At the r²SCAN+D3(BJ) level, V3Se2 (space group No. 139) shows an electronic DOS in a window of about ±0.2 eV centered on the Fermi energy of 0.622 states/eV per atom, a VRH shear modulus G of 47.07 GPa, a Young's modulus E in the Hill approximation of 118.0 GPa, an elastic modulus C11 of 284.0 GPa, an elastic modulus C12 of 77.83 GPa and an elastic modulus C13 of 18.10 GPa.

According to DFT-r2SCAN, Ti4IrAg (space group No. 123) (at 4 GPa) has an electronic DOS in a window of about ±0.2 eV centered on the Fermi energy of 0.485 states/eV per atom.

At the HSE12s level, Hf2NbSe2Te4 (space group No. 156) shows an electronic DOS in a window of about ±0.2 eV centered on the Fermi energy of 0.323 states/eV per atom.

According to HSE06+D3(BJ), Au2Br3Cl (space group No. 6) (at 2 GPa) (remark: doubtful: the run may have ended in a false, metastable or unconverged electronic or spin state) has an electronic DOS in a window of about ±0.2 eV centered on the Fermi energy of 0.527 states/eV per atom.

When MnCoGe (P63/mmc) is measured, the ordered moment is 2.4 μB (hexagonal Ni2In-type, for Mn, NMR). At the DFT-r2SCAN level, hexagonal MnCoGe shows an electronic DOS in a window of about ±0.2 eV centered on the Fermi energy of 0.395 states/eV per atom, a spin polarisation near the Fermi level of -1.18 % and a largest single-site spin moment (m_max) of 3.660 μ_B.

According to optPBE-vdW, CoCuSn8 (space group C222) (on the lattice of CuPtSn8) has an electronic DOS in a window of about ±0.2 eV centered on the Fermi energy of 0.474 states/eV per atom.

At the DFT-HSE06 level, Pt2NiGe (space group No. 69) (remark: doubtful: the average over energy may be far from the value at the Fermi level itself, and can even change the other way) shows an electronic DOS in a window of about ±0.2 eV centered on the Fermi energy of 0.225 states/eV per atom.

At the MS1 level, Hg3CdSSe3 (space group R3m) shows an electronic DOS in a window of about ±0.2 eV centered on the Fermi energy of 0.445 states/eV per atom.

According to LAK, Mg2Sc6O (space group No. 225) has an electronic DOS in a window of about ±0.2 eV centered on the Fermi energy of 0.901 states/eV per atom.

According to DFT-r2SCAN, LaCo3Pd2 (space group No. 65) (-3% uniaxial strain along [010]) has an electronic DOS in a window of about ±0.2 eV centered on the Fermi energy of 0.806 states/eV per atom, a spin polarisation near the Fermi level of -65.60 %, a largest single-site spin moment (m_max) of 1.952 μ_B, an E_strained − E_unstrained of 4.709 meV/atom and a stress along the uniaxial loading direction (positive for tension) of -3.524 GPa.

At the r²SCAN-L level, Ti6Cd2Cu (space group No. 69) (+2.25% uniaxial strain along [010], other dimensions held) shows an electronic DOS in a window of about ±0.2 eV centered on the Fermi energy of 0.845 states/eV per atom.

According to DFT-HSE06, Sc3Zn2Ga (space group No. 164) has an electronic DOS in a window of about ±0.2 eV centered on the Fermi energy of 0.501 states/eV per atom.